First-principles data

| Compound | Symmetry | Case | observed | Theory | Remark | Result |
|---|---|---|---|---|---|---|
| In₂NSb | R3m | - | - | r²SCAN | - | density 6.296 g/cm³; mean distance to the nearest neighbour 2.348 Å; lattice constant a 3.956 Å; lattice constant c 21.33 Å; mean distance from the Sb site to its 4 nearest neighbours 2.796 Å |
| CaZnSbF | P4/nmm | - | - | GGA-PBEsol | - | density 5.287 g/cm³; mean distance to the nearest neighbour 2.535 Å; lattice constant a 4.124 Å; lattice constant c 9.093 Å; mean distance from the Ca site to its 4 nearest neighbours 2.375 Å |
| WSiC2 | R3m | - | - | r²SCAN | - | density 8.431 g/cm³; mean distance to the nearest neighbour 1.930 Å; lattice constant a 3.100 Å; lattice constant c 16.75 Å; mean distance from the W site to its 4 nearest neighbours 2.052 Å |
| Zr2VCN2 | P3m1 | - | - | r²SCAN | - | density 6.769 g/cm³; mean distance to the nearest neighbour 2.198 Å; lattice constant a 3.193 Å; lattice constant c 7.596 Å; mean distance from the Zr site to its 6 nearest neighbours 2.271 Å |
| B3As2N | P3m1 | - | - | GGA-PBEsol | - | density 4.915 g/cm³; mean distance to the nearest neighbour 1.823 Å; lattice constant a 3.156 Å; lattice constant c 7.688 Å; mean distance from the N site to its 4 nearest neighbours 1.806 Å |
| LaYO₃ | R-3c | - | - | r²SCAN | - | density 5.931 g/cm³; mean distance to the nearest neighbour 2.259 Å; lattice constant a 6.052 Å; lattice constant c 14.61 Å; mean distance from the Y site to its 6 nearest neighbours 2.246 Å |
| matlockite-type SrFBr | P4/nmm | - | a = 4.218, c = 7.337 Å (PbFCl type) | GGA-PBEsol | - | density 4.854 g/cm³; mean distance to the nearest neighbour 2.730 Å; lattice constant a 4.185 Å; lattice constant c 7.288 Å; mean distance from the Br site to its 13 nearest neighbours 3.386 Å |
| Cd2ZnSe3 | I-4m2 | - | - | GGA-PBEsol | - | density 5.571 g/cm³; mean distance to the nearest neighbour 2.547 Å; lattice constant a 4.183 Å; lattice constant c 17.96 Å; mean distance from the Se site to its 4 nearest neighbours 2.574 Å |
| AgCuSn | F-43m | - | - | GGA-PBEsol | - | density 8.594 g/cm³; mean distance to the nearest neighbour 2.631 Å; lattice constant a 6.075 Å; mean distance from the Sn site to its 4 nearest neighbours 2.631 Å |
| MgPb₃Se₄ | Pm-3m | - | - | GGA-PBEsol | - | density 7.439 g/cm³; mean distance to the nearest neighbour 2.994 Å; lattice constant a 5.988 Å; mean distance from Pb to its 6 nearest neighbours 2.994 Å; mean distance from Mg to its 6 nearest neighbours 2.994 Å |
| Ag₃Ir | P-6m2 | - | - | GGA-PBEsol | - | density 13.55 g/cm³; mean distance to the nearest neighbour 2.766 Å; lattice constant a 2.766 Å; lattice constant c 9.537 Å; mean distance from the Ag site to its 12 nearest neighbours 2.822 Å |
| cubic ZnS | - | (001) in-plane biaxial strain of -1% | unstrained ZnS (α, cubic, F-43m): density = 4.09 g/cm³ (293 K) | GGA-PBEsol | - | density 4.258 g/cm³; mean distance to the nearest neighbour 2.311 Å; shortest distance from S to its first shell of neighbours 2.311 Å; longest distance from S to its first shell of neighbours 2.311 Å |
| fluorite-type LuH2 | Fm-3m | - | density = 9.22 g/cm³ (fluorite), a = 5.034 Å (fluorite, 298 K) | GGA-PBEsol | - | density 9.645 g/cm³; mean distance to the nearest neighbour 2.147 Å; lattice constant a 4.958 Å; mean distance from the Lu site to its 8 nearest neighbours 2.147 Å |
| YGaN₂ | P-4m2 | - | - | GGA-PBEsol | - | density 5.367 g/cm³; mean distance to the nearest neighbour 2.064 Å; lattice constant a 3.457 Å; lattice constant c 4.833 Å; mean distance from the Y site to its 4 nearest neighbours 2.212 Å |
| AgAl | I4₁/amd | - | - | GGA-PBEsol | - | density 6.891 g/cm³; mean distance to the nearest neighbour 2.813 Å; lattice constant a 3.978 Å; lattice constant c 8.214 Å; mean distance from the Ag site to its 12 nearest neighbours 2.844 Å |
| BAl₂As₃ | P3m1 | - | - | GGA-PBEsol | - | density 4.042 g/cm³; mean distance to the nearest neighbour 2.267 Å; lattice constant a 3.801 Å; lattice constant c 9.504 Å; mean distance from the B site to its 4 nearest neighbours 2.233 Å |
| D019 Ti3Sn | P63/mmc | - | density = 6 g/cm³, a = 5.92, c = 4.76 Å (D0_19) | GGA-PBEsol | - | density 6.275 g/cm³; mean distance to the nearest neighbour 2.880 Å; lattice constant a 5.841 Å; lattice constant c 4.699 Å; mean distance from the Ti site to its 12 nearest neighbours 2.904 Å |
| D022 NbAl₃ | I4/mmm | - | a = 3.841, c = 8.641 Å; NbAl3 (DO22, I4/mmm): density = 4.5 g/cm³ (approximate) | GGA-PBEsol | - | density 4.609 g/cm³; mean distance to the nearest neighbour 2.704 Å; lattice constant a 3.824 Å; lattice constant c 8.569 Å; mean distance from the Nb site to its 12 nearest neighbours 2.815 Å |
| Ti2O3 | P-3m1 | - | Ti2O3 (trigonal, R-3c): density = 4.6 g/cm³ | GGA-PBEsol | - | density 4.378 g/cm³; mean distance to the nearest neighbour 1.990 Å; lattice constant a 3.017 Å; lattice constant c 6.913 Å; mean distance from the Ti site to its 7 nearest neighbours 2.188 Å |
| V₃CdN | Pm-3m | - | - | GGA-PBEsol | - | density 7.449 g/cm³; mean distance to the nearest neighbour 2.146 Å; lattice constant a 3.963 Å; mean distance from the V site to its 2 nearest neighbours 1.982 Å |
| LuZnSn | F-43m | - | - | GGA-PBEsol | - | density 8.969 g/cm³; mean distance to the nearest neighbour 2.784 Å; lattice constant a 6.431 Å; mean distance from the Zn site to its 8 nearest neighbours 2.784 Å |
| Hf₂VN₃ | P-3m1 | - | - | GGA-PBEsol | doubtful | density 11.96 g/cm³; mean distance to the nearest neighbour 2.166 Å; lattice constant a 3.117 Å; lattice constant c 7.425 Å; mean distance from the V site to its 6 nearest neighbours 2.128 Å |
| InAl₂N₃ | I-4m2 | - | - | GGA-PBEsol | - | density 4.870 g/cm³; mean distance to the nearest neighbour 1.947 Å; lattice constant a 3.234 Å; lattice constant c 13.75 Å; mean distance from the Al site to its 4 nearest neighbours 1.914 Å |
| half-Heusler ScPtSb | - | - | a = 6.312 Å (powder) | GGA-PBEsol | - | density 9.552 g/cm³; mean distance to the nearest neighbour 2.734 Å; lattice constant a 6.313 Å; mean distance from the Pt site to its 8 nearest neighbours 2.734 Å |